Task: estimate the B3LYP result for cesium thiocyanate (CsSCN) [Pnma] (remark: it relaxed far from the starting structure).
Answer: theoretical Eg (direct) 5.30 eV

Task: estimate the HSEsol result for cadmium telluromolybdate (CdMoTeO6) [P-42_1m].
Answer: cell volume per atom 13.7 Å³ per atom
In the lab, it shows a volume of 14.07 Å³/atom (293 K, diffraction).

Q: What does B3LYP give for A15 Zr3Au?
A: The unit cell dimension a is 5.565 angstrom.
In experiments on it, a = 5.486 Å (diffraction).

Q: What does r²SCAN give for K2Sn2S5 [C2/c]?
A: The theoretical Eg (direct) is 2.10 eV.

Task: estimate the G0W0 from r²SCAN result for CdSb-type zinc monoarsenide (r2SCAN-optimized structure).
Answer: theoretical Eg (direct) 1.33 eV

Task: estimate the r²SCAN+D3 result for barium metal (Ba) [Im-3m].
Answer: elastic stiffness constant C33 13.2 GPa, elastic stiffness constant C44 9.3 GPa and elastic stiffness constant C66 9.3 GPa
Experiment gives it a C44 of 9.5 GPa (300 K, inelastic neutron scattering).

Q: What does B3LYP give for B2 TiOs [Pm-3m]?
A: The unit cell dimension a is 3.105 angstrom.
As measured, it has a = 3.077 Å (B2).

Q: What does PBE+D3 give for B2 cesium bromide?
A: The shear modulus (isotropic average) is 8.76 GPa, the polycrystalline elastic modulus E is 21.9 GPa, the polycrystalline Poisson's ratio ν is 0.251, the elastic stiffness constant C11 is 29.5 GPa, the elastic stiffness constant C12 is 7.2 GPa and the elastic stiffness constant C13 is 7.2 GPa.
Measurements on it find a shear modulus of 8.8 GPa (cubic, 293 K, polycrystal average from single-crystal data), a Young's modulus of 22 GPa, a Poisson's ratio of 0.27 (isotropic value compiled from measured elastic data), a C11 of 30.63 GPa (CsCl type, single crystal, 298 K, adiabatic) and a C12 of 7.8 GPa (single crystal, 298 K, adiabatic).

Q: What does r²SCAN+D3 give for 312 MAX phase Ti3GeC2?
A: The magnetic moment per atom is 0.00 μB/atom.

Task: estimate the rev-vdW-DF2 result for half-Heusler HfCoSb [F-43m].
Answer: unit cell dimension a 6.032 angstrom
When it is measured, a = 6.038 Å.

Task: estimate the vdW-DF-cx result for Gd(NO3)(OH)2 [P21].
Answer: spin moment of gadolinium 6.84 Bohr magnetons

Q: What does r²SCAN+U give for distorted inverse spinel lithium copper vanadate?
A: The ΔHf is -1.97 eV atom⁻¹.

Task: estimate the B3LYP result for Ni2P [P-62m].
Answer: ΔHf -0.40 eV atom⁻¹
Experimentally, it has a formation enthalpy of -44 kcal/mol (298 K).

Q: What does HSEsol give for SrFe2As2 [I4/mmm]?
A: The unit cell dimension a is 3.948 angstrom and the c-axis length is 12.780 angstrom.
In the lab, it shows a = 3.928, c = 12.392 Å (tetragonal ThCr2Si2-type (122), powder X-ray diffraction).

Task: estimate the r²SCAN result for CePt2 [Fd-3m].
Answer: spin moment of cerium 1.01 Bohr magnetons

Task: estimate the r²SCAN+rVV10 result for lithium tungsten oxide-I.
Answer: ΔHf -2.42 eV atom⁻¹
In experiments on it, the formation enthalpy is -1604 kJ/mol (trigonal).

Task: estimate the revPBE result for zinc-blende gallium(III) nitride (remark: without LO-TO splitting).
Answer: highest optical phonon frequency at Γ 507 1/cm
Experimentally, it has a highest zone-centre phonon of 552 cm⁻¹.

Task: estimate the LDA result for CeRhAs [Pnma].
Answer: cell volume per atom 18.9 Å³ per atom
As measured, CeRhAs (Pnma) has a volume of 19.92 Å³/atom (diffraction).

Task: estimate the vdW-DF3-opt2 result for wurtzite InN [P63mc].
Answer: unit cell dimension a 3.554 angstrom and c-axis length 5.752 angstrom
When it is measured, a = 3.54 Å (wurtzite, 298 K).

Task: estimate the HSE06 result for claudetite I (diarsenic trioxide).
Answer: unit cell dimension a 4.634 angstrom, cell length b 14.199 angstrom, c-axis length 7.020 angstrom and β 127.64 deg
Experimentally, it has a = 4.546, b = 13.001 Å (X-ray diffraction, on the paper's own axes).

Q: What does revPBE+D3 give for Nb3Au [Pm-3n]?
A: The spin moment of niobium is 0.00 Bohr magnetons.

Task: estimate the PBE0 result for hcp Gd [P63/mmc].
Answer: bulk modulus K 40 GPa
Experimentally, it has a bulk modulus of 37.9 GPa (α, close-packed hexagonal, 300 K).

Q: What does PBE give for CsBiGeS4 [P2_1/c]?
A: The cell volume per atom is 30.7 Å³ per atom.
As measured, it has a volume of 28.72 Å³/atom (153 K, diffraction).

Task: estimate the vdW-DF2 result for HoAu2 [I4/mmm].
Answer: unit cell dimension a 3.867 angstrom and c-axis length 9.302 angstrom
In the lab, it shows a = 3.676, c = 8.934 Å (CaC2 type).

Q: What does HSE06 give for Ba3Sr2Ti5O15 [C2/m]?
A: The ΔHf is -3.24 eV atom⁻¹.

Q: What does revPBE give for Tl4CdI6 [P4/mnc] (remark: it relaxed far from the starting structure)?
A: The ΔHf is -0.67 eV atom⁻¹.

Q: What does B3LYP give for Ba4Cu3Ge20 [Pm-3n] (remark: perhaps far from converged in the k-mesh)?
A: The Debye temperature is 224 K.
Experimentally, Ba4Cu3Ge20 (Pm-3n) has a Debye temperature of 306 K (clathrate, calorimetric, heat capacity).

Q: What does r²SCANh give for BN [F-43m]?
A: The bulk modulus K is 401 GPa.
Experiment gives BN (F-43m) a bulk modulus of 369 GPa (cubic).

Q: What does r²SCAN-L give for A15 Cr3Ga?
A: The cell volume per atom is 12.0 Å³ per atom.
Experiment gives Cr3Ga (Pm-3n) a volume of 12.58 Å³/atom (diffraction).

Q: What does B3LYP give for Sc5Pb3 [P6_3/mcm]?
A: The ΔHf is -0.55 eV atom⁻¹.
In the lab, it shows a formation enthalpy of -490.4 kJ/mol (high-temperature direct synthesis calorimetry).

Q: What does LDA give for BaHgSe2 [Pmc2_1]?
A: The cell volume per atom is 29.1 Å³ per atom.
In experiments on BaHgSe2 (Pmc21), the volume is 30.76 Å³/atom (153 K, diffraction).

Task: estimate the CAM-B3LYP result for M'-yttrium tantalate (r2SCAN-optimized structure).
Answer: theoretical Eg (direct) 9.37 eV
In experiments on YTaO4 (C2/c), the band gap is 5.0 eV (transmittance).